Computed values

| Formula | Symmetry | System | Functional | Remark | Result | experiment |
|---|---|---|---|---|---|---|
| Bi3SbS6 | P2_1/m | - | r2SCAN+rVV10 | no self-trapped carrier was found | self-trapping energy for holes 0.00 eV | - |
| Pb5Te7 | C2/m | - | r2SCAN+rVV10 | - | heat of formation -0.2 eV per atom | - |
| ScZr6N8 | Fm-3m | compare: mixture | BEEF-vdW against the same mixture relaxed again | - | ΔE vs. competing-phase mixture (BEEF-vdW) 23 meV per atom | - |
| AgMg3Cr8F48 | P-1 | - | r2SCAN+U+rVV10 | - | shear modulus G 16 GPa; Young's modulus of elasticity 40 GPa | - |
| ZnMnB4C16N16 | P-3m1 | - | r2SCAN+rVV10 | - | shear modulus G 8 GPa; Young's modulus of elasticity 20 GPa | - |
| Y4Co3Ga16 | P4/mmm | (001) surface | RPBE | on the YGa side of (001), next to Ga and Y | ΔE‡(CO2* dissociation, RPBE) 1.12 eV; dissociative adsorption barrier of gas-phase CO2 (RPBE) 0.332 eV; RPBE dissociative adsorption energy of CO2 (adjacent fragments) -0.70 eV; transition-state energy ETS for dissociative adsorption of CO2 with the RPBE functional 0.33 eV | - |
| Au2Sb3 | R-3m | - | r2SCAN+rVV10 | - | heat of formation 0.0 eV per atom | - |
| ordered Mg0.6Zn0.4Te | I-4m2 | - | r2SCAN+rVV10 | - | theoretical density 4.47 g/cm3; energy relative to competing phases 13 meV per atom; cohesive energy per atom 2.94 eV per atom | - |
| In5Te | Cm | - | r²SCAN | - | magnetization M 0.0 Bohr magnetons per atom | - |
| Co7Pt3 | C2/m | - | r²SCAN | - | maximum local moment m_max 2.15 μB; net magnetization 1.41 T; magnitude of the spin polarisation P at the Fermi energy 65 %; ferromagnetic stabilization energy relative to the lowest competing magnetic order 75 meV per magnetic atom | - |
| Pb6InTe8 | R-3 | - | r2SCAN+rVV10 | - | V/N 36 Å3/atom | - |
| Sr3AlAs3 | Cmce | - | GGA-PBEsol | - | V/N 28 Å3/atom | volume 28.48 Å³/atom (200 K, diffraction) |
| Sr2MgWO6 | Fm-3m | - | r²SCAN | - | magnetization M 0.0 Bohr magnetons per atom | - |
| (221) Ti2TcOs surface | Fm-3m | - | r²SCAN | - | surface energy γ 3.1 J/m² | - |
| CsAlO2 | Fd-3m | (331) surface | r²SCAN | - | surface energy γ 1.1 J/m² | - |
| BaNdInO4 | P21/c | - | r²SCAN | - | shear modulus G 48 GPa; Young's modulus of elasticity 127 GPa | - |